Calculated properties

ordered Mg₀.₁₂₅Cd₀.₈₇₅Te in #121 was studied in WC, where its calculated widest gap near the Fermi level equals 0.840 eV and its calculated gap between filled and empty levels equals 0.840 eV. Within DFT (r2SCAN), BaSrCu2S2F2 in P4mm is found to have a calculated widest gap near the Fermi level of 2.043 eV and a calculated gap between filled and empty levels of 2.043 eV. Al₅Ga₂N₇ in #44 was studied in HSE12s, where its calculated widest gap near the Fermi level equals 4.491 eV and its calculated gap between filled and empty levels equals 4.491 eV. ordered Si₀.₅Ge₀.₅ in #1 was studied in hybrid DFT (HSE06), where its calculated widest gap near the Fermi level equals 1.068 eV and its calculated gap between filled and empty levels equals 1.068 eV. In experiments on Si0.5Ge0.5 (alloy, amorphous), the optical gap is 1.43 eV (film, hydrogenated a-Si,Ge:H, about 50 at.% Ge, magnetron sputtered, Tauc plot). Within hybrid DFT (HSE06), substitutional cadmium on the gallium site (Cd_Ga) (site 1 of 2) in AlAs₃Ga₂ in #157 (1 in 12) is found to have a calculated widest gap near the Fermi level of 1.351 eV and a calculated gap between filled and empty levels of 0.000 eV. Within vdW-DF-cx, substitutional cadmium on the lithium site (Cd_Li) (3-fold site) in anticotunnite Li₂O (1 in 32) is found to have a calculated widest gap near the Fermi level of 2.945 eV and a calculated gap between filled and empty levels of 0.096 eV. As measured, undoped Li2O (Fm-3m) has a band gap of 8.0 eV. Substitutional antimony on the tin site (Sb_Sn) (site 2 of 3) in ordered Sn₀.₃Ge₀.₄Si₀.₃ in #44 (1 in 9) was studied in hybrid DFT (HSE06), where its calculated widest gap near the Fermi level equals 0.616 eV and its calculated gap between filled and empty levels equals 0.000 eV. Within r2SCAN0, FeLi₂O₄Si in #31 (remark: doubtful) is found to have a calculated widest gap near the Fermi level of 4.556 eV. Substitutional cobalt on the copper site (Co_Cu) in stannite Cu₂GeS₄Zn in #121 (1 in 10) was studied in DFT (r2SCAN) (remark: doubtful: the run may have ended in a false, metastable or unconverged electronic or spin state), where its calculated widest gap near the Fermi level equals 0.481 eV and its calculated gap between filled and empty levels equals 0.063 eV. In experiments on undoped Cu2GeS4Zn (stannite, I-42m), the band gap is 2.25 eV (300 K, direct). Within AM05+U, CdFe₂O₄ in #141 is found to have a calculated widest gap near the Fermi level of 2.175 eV and a calculated gap between filled and empty levels of 2.175 eV. In experiments on CdFe2O4 (Fd-3m), the band gap is 2.3 eV (n-type electrode). A neutral arsenic vacancy (V_As) in Al₂AsGaP₂ in #8 (36-atom cell) was studied in vdW-DF3-opt2, where its calculated widest gap near the Fermi level equals 0.746 eV and its calculated gap between filled and empty levels equals 0.000 eV. Zn substituting for Al (site 2 of 2) in HgAl2S4 in I-4 (1 in 16) was studied in TPSSh, where its calculated widest gap near the Fermi level equals 2.458 eV, its calculated gap between filled and empty levels equals 0.331 eV, its net spin moment of the cell equals 1 μB and its largest spin moment on one atom equals 0.097 μB. Within hybrid DFT (HSE06), Ag₄ClHg₂S₅Se₂Sn₂ in #1 (middle pair) is found to have a calculated widest gap near the Fermi level of 0.956 eV and a calculated gap between filled and empty levels of 0.956 eV. Substitutional nickel on the cobalt site (Ni_Co) in CoO₄P in #62 (25% Ni) was studied in HISS (remark: not the ground state), where its calculated widest gap near the Fermi level equals 2.619 eV, its calculated gap between filled and empty levels equals 2.619 eV, its net spin moment of the cell equals 13 μB and its largest spin moment on one atom equals 3.253 μB. Within HSEsol, substitutional lead on the vanadium site (Pb_V) in cubic HfO₇V₂ in #205 (1 in 8) is found to have a calculated widest gap near the Fermi level of 3.675 eV, a calculated gap between filled and empty levels of 0.000 eV, a net spin moment of the cell of 1 μB and a largest spin moment on one atom of 0.181 μB. Within hybrid DFT (HSE06), substitutional selenium on the bromine site (Se_Br) in Br₆CdCsSc in #149 (1 in 18) is found to have a calculated widest gap near the Fermi level of 1.875 eV, a calculated gap between filled and empty levels of 1.751 eV, a net spin moment of the cell of 1 μB and a largest spin moment on one atom of 0.661 μB. BaCaMgTe3 in Cmcm was studied in hybrid DFT (HSE06), where its calculated widest gap near the Fermi level equals 2.230 eV and its calculated gap between filled and empty levels equals 2.230 eV. Within DFT-PBEsol, substitutional cadmium on the lutetium site (Cd_Lu) in C₂LiLuO₆ in #148 (1 in 4) is found to have a calculated widest gap near the Fermi level of 4.279 eV and a calculated gap between filled and empty levels of 0.000 eV. Within B1WC, substitutional selenium on the tellurium site (Se_Te) in MgTe₄Y₂ in #141 (1 in 16) is found to have a calculated widest gap near the Fermi level of 1.360 eV and a calculated gap between filled and empty levels of 1.360 eV. ordered Ge₀.₂₅Si₀.₇₅ in #115 was studied in HLE16, where its calculated widest gap near the Fermi level equals 1.330 eV and its calculated gap between filled and empty levels equals 1.330 eV. Within TPSS, a neutral cadmium vacancy (V_Cd) (site 1 of 3) in Cd₆SSe₂Te₃ in #115 (24-atom cell) (remark: doubtful: the cell, or its vacuum, may be too small for this result) is found to have a calculated widest gap near the Fermi level of 1.014 eV and a calculated gap between filled and empty levels of 1.014 eV. Within DD-r2SCANH, C₃Lu₂N₆ in #167 is found to have a calculated widest gap near the Fermi level of 6.621 eV and a calculated gap between filled and empty levels of 6.621 eV. Within r2SCAN+D4, F₆SrZn₂ in #162 is found to have a calculated widest gap near the Fermi level of 5.383 eV and a calculated gap between filled and empty levels of 5.383 eV. Substitutional manganese on the silver site (Mn_Ag) in AgCu₂PS₄ in #31 (1 in 4) was studied in DD-r2SCANH, where its calculated widest gap near the Fermi level equals 1.183 eV, its calculated gap between filled and empty levels equals 0.819 eV, its net spin moment of the cell equals 4 μB and its largest spin moment on one atom equals 4.142 μB.